At the r2SCAN+rVV10 level, alpha-NaFeO2-type SrHfN2 in R-3m shows a formation energy of -1.7 eV per atom.

According to r2SCAN+rVV10, Al2Na7Sb5 in P21/m has a volume of 27 Å³ per atom.

At the DFT-HSE06 level, TaInMg2O6 in R3 shows a calculated least direct gap of 5.64 eV.

At the r2SCAN+rVV10 level, RbDyMgSe3 in Cmcm (remark: 4f levels left out) shows a calculated band gap of 2.8 eV.

At the r2SCAN+rVV10 level, the (210) surface of Zn3HgTe4 in Pmn21 shows a surface energy of 0.3 J/m².

At the DD-r2SCANH with spin-orbit coupling level, LuNaCl4 in Pbcn shows a calculated band gap of 8.5 eV.

According to G0W0 from r2SCAN (with r2SCAN's spin-orbit coupling added), KSnBr2F in P21/m has a calculated least direct gap by G0W0 with spin-orbit coupling of 4.69 eV and a calculated excess of the least direct gap over the band gap by G0W0 with spin-orbit coupling of 0.00 eV.

At the DFT-r2SCAN level, MgZnSi2P4 in I-4 shows a magnetic moment of 0.0 μB per atom.

According to r2SCAN+rVV10, Bi8Se3 in R-3m has a formation energy of -0.2 eV per atom.

According to DFT-r2SCAN, In2Si2O7 in C2/m has a binding energy of a hydrogen-like donor of 94.6 meV, an orbital radius of a hydrogen-like donor of 9.0 Å and a static permittivity that screens a point charge of 8.6.

According to r2SCAN+rVV10, Ga3CuCa4 in Amm2 has a volume of 25 Å³ per atom.

At the DFT-r2SCAN level, the (010) surface of ThGe2 in Cmmm (remark: on (010), with the saddle 0.42 eV below the gas) shows a barrier to splitting gaseous H2O in r2SCAN of 0.00 eV.

According to r2SCAN+rVV10, Ga31RuSb8As24 in Cm has a density of 5.47 g/cm³, an energy above competing phases of 66 meV/atom, a cohesive energy of 3.39 eV/atom and a states at Fermi level of 0.00 per eV per atom.

At the DFT-r2SCAN level, calcite-type TiBO3 in R-3c shows a volume of 9 Å³ per atom. Measurements on it find a volume of 9.42 Å³/atom (diffraction).

At the r2SCAN+rVV10 level, a neutral Te vacancy in Cd3ZnTe4 in I-42m shows a change of the net moment by a vacancy of 0.00 μB.

According to DFT-HSE06, Ca7Ce8Re8MnH48 in F-43m has a calculated band gap of 2.5 eV.